First-principles data

[r2SCAN] orthorhombic NbVMo2B4 [Amm2]: total magnetic moment per atom = 0.0 μ_B/atom
[r2SCAN] cubic Gd3MgH8 [Pm-3m]: heat of formation = -0.6 eV per atom
[r2SCAN+D4] orthorhombic bismuth selenoiodide [Pnma]: total magnetic moment per atom = 0.0 μ_B/atom
[r2SCAN+U+rVV10] trigonal chromium(III) arsenite [P-31c]: largest atom-resolved magnetic moment = 2.37 μ_B, net magnetization = 0.00 T, FM stabilisation energy against the most favourable competing order = -110 meV per magnetic atom
[G0W0 from r2SCAN] tetragonal Hg2GeTe4 [I-4], start: r²SCAN: min. Eg^dir (G0W0, r2SCAN start) = 0.84 eV, G₀W₀/r²SCAN gap difference Eg(direct) − Eg(fundamental) = 0.00 eV [expt.: band gap 0.4 eV (polycrystal, Goldsmid-Sharp estimate from the measured Seebeck maximum)]
[r2SCAN] UMn4Al8 [I4/mmm]: total magnetic moment per atom = 0.6 μ_B/atom
[r2SCAN] rhombohedral Ti2Ni2InSb [R3m]: heat of formation = -0.5 eV per atom
[r2SCAN] hexagonal W2Co3Ni3 [P6_3/mmc]: incompressibility = 283 GPa
[DD-r2SCANH with spin-orbit coupling] CsIrO4 [C2/c]: calculated bandgap = 3.1 eV
[r2SCAN+rVV10] Tl3SbS3 [R3m]: total magnetic moment per atom = 0.0 μ_B/atom
[PBE] orthorhombic Fe3CoB2 [Fmm2]: mean atomic volume = 9 Å³/atom
[a study of an altermagnet's splitting in HSE06 (with r2SCAN+U's k-mesh correction)] orthorhombic MnFe2O3(OH)3 [Pmn2_1] (remark: from a coarse k-mesh): mean altermagnetic spin-splitting energy calculated with the HSE06 hybrid functional = 0.084 eV
[r2SCAN+U] Sr2GdMoO6 [P21/c]: heat of formation = -3.0 eV per atom
[PBE] Hf4Ni7Ga4 [P-43m]: heat of formation = -0.5 eV per atom
[r2SCAN+U] triclinic Cs4NiO5 [P-1] (remark: the magnetic order is undecided): total magnetic moment per atom = 0.0 μ_B/atom
[r2SCAN] tetragonal Fe2BeGa [I4/mmm]: total magnetic moment per atom = 0.0 μ_B/atom